Calculated properties

Task: estimate the PBEsol result for SbPO$_4$ (010) [P2$_1$/m] (14.6 Å film).
Answer: surface energy 0.17 J/m²

Q: What does PBEsol give for Ge$_{\mathrm{Al}}$ in B2 AlNi (1 in 16)?
A: The density of states within about 0.4 eV of the Fermi level is 0.435 states/eV per atom.

Q: What does MACE-MPA-0 (machine-learned potential) give for Ni2Si [Fm-3m]?
A: The volume is 12.6 Å³ per atom.
As measured, Ni2Si (P63/mmc) has a volume of 10.22 Å³/atom (diffraction).

Task: estimate the PBE result for hcp Re (11$\bar{2}$0) (6.9 Å film).
Answer: work function 4.64 eV
Measurements on the (11-20) surface of Re (P63/mmc) find a work function of 5.08 eV (single crystal, (11-20) face, clean surface, field emission).